Calculated properties

Formula & Symmetry & Case & Theory & Remark & Result & expt. \\
\hline
Hg3S2Te & P3m1 & - & Stillinger-Weber (force field) & - & elastic constant C44 17.67 GPa; Poisson's ratio (Hill) 0.357; longitudinal sound velocity vl (polycrystalline) 3.154 km s⁻¹; polycrystalline transverse sound velocity 1.486 km s⁻¹; Debye temperature from elastic wave velocities 164.7 K & - \\
InSb (indium(III) antimonide) & - & uniaxially strained by +0.8% along [111] & CHGNet 0.3.0+D3(BJ) (machine-learned potential) & - & volume 35 Å³ per atom & unstrained InSb (F-43m): volume = 33.98 Å³/atom (diffraction) \\
tetragonal Sr2SO & P4/mmm & - & SevenNet-0 (machine-learned potential) & - & volume 23 Å³ per atom & - \\
cubic RuSi (ruthenium monosilicide) & P213 & in the FeSi lattice & MACE-MPA-0 (machine-learned potential) & without LO-TO splitting & highest optical phonon frequency at Γ 543 cm-1 & - \\
orthorhombic hafnium zirconium titanium oxide Hf2ZrTiO8 & C222 & - & DFT (PBEsol) & - & volume 13 Å³ per atom & - \\
trigonal ordered HgSe0.5Te0.5 & P3m1 & - & DFT-LDA & - & density 8.196 g cm⁻³; average nearest-neighbor distance 2.671 Å; length of lattice vector a 4.426 Å; unit-cell edge length c 7.258 Å; mean bond length between the Hg site and its 4 nearest neighbours 2.716 Å & - \\
Ge8SSe7 & Pm & +3% biaxial strain in the (001) plane, other dimensions held & DFT (PBE) & - & orientationally averaged effective hole mass (harmonic average) 0.498 m0 & - \\
trigonal GaNO4 & P3221 & - & SevenNet-l3i5 (machine-learned potential) & - & bulk modulus K 76 GPa & - \\
rhombohedral FeCl2 (iron(II) chloride) & R-3m & - & rev-vdW-DF2 & - & volume 20 Å³ per atom & volume = 21.91 Å³/atom (diffraction) \\
GaSnSbS4 & - & sheet & GLLB-SC & - & electron band mass 0.64 m0 & - \\
orthorhombic yttrium nickelate perovskite & - & - & HSE03 & - & maximum site-projected spin moment 1.158 μB & YNiO3 (phase not stated): ordered moment = 1.4 μB (for Ni, Ni2+ site, expanded octahedra, neutron diffraction) \\
rhombohedral calcium scandium niobium oxide CaSc2NbO6 & R32 & - & MACE-MPA-0 (machine-learned potential) & - & lowest zone-centre optic mode frequency (negative when imaginary) -262.1 cm-1 & - \\
orthorhombic Pt-Cu-Sn compound PtCuSn2 & Pnnm & (001) biaxial strain, ε = +3% & DFT-LDA & - & calculated bandgap energy 0.0 eV & - \\
hexagonal lead strontium hafnium oxide PbSrHf2O6 & P-6m2 & - & r2SCAN meta-GGA & - & calculated minimum direct band gap 3.164 eV & - \\
hexagonal indium aluminum oxide InAlO3 & P63/mmc & - & LAK & - & electron band mass 0.30 m0 & - \\
tetragonal Fe-Co-Pt-Ni compound Fe5CoPtNi & P4/mmm & - & r2SCAN meta-GGA & - & density of states N(E) averaged over approximately EF ± 0.2 eV 0.791 states/eV per atom; spin polarization near the Fermi level -63.79 %; maximum site-projected spin moment 2.999 μB & - \\
B1 lithium chloride & - & - & HSE06@PBE & - & calculated bandgap energy 7.8 eV & band gap = 9.4 eV \\
orthorhombic ordered Cd0.25Zn0.75O & Amm2 & - & MACE-MPA-0 (machine-learned potential) & without LO-TO splitting & highest optical phonon frequency at Γ 515 cm-1 & - \\
orthorhombic lead bismuth niobium oxide Pb2BiNbO6 & Amm2 & - & r²SCAN+rVV10 & - & E_f -1.8 eV per atom & - \\
argutite (germania) & - & - & GW (G0W0 from PBE) & - & calculated minimum direct band gap 3.107 eV & band gap = 4.6 eV (rutile, single crystal, spectroscopic ellipsometry) \\
hexagonal CsCl (cesium chloride) & P63/mmc & - & DFT (PBEsol) & - & volume 50 Å³ per atom & CsCl (Pm-3m): volume = 35.04 Å³/atom (diffraction) \\
hexagonal indium gallium aluminum sulfide In2GaAlS6 & P-6m2 & - & HSE06@PBE & - & calculated minimum direct band gap 1.036 eV & - \\
NiCu2Al & F-43m & - & DFT (PBEsol) & - & density of states N(E) averaged over approximately EF ± 0.2 eV 0.396 states/eV per atom; average Fermi velocity 8.169 10⁵ m/s & - \\
SiO2 & P212121 & -1.5% biaxial strain in the (100) plane & PET-OMAD-S (machine-learned potential) & - & volume 14 Å³ per atom & unstrained SiO2 (P212121): volume = 15.57 Å³/atom (diffraction) \\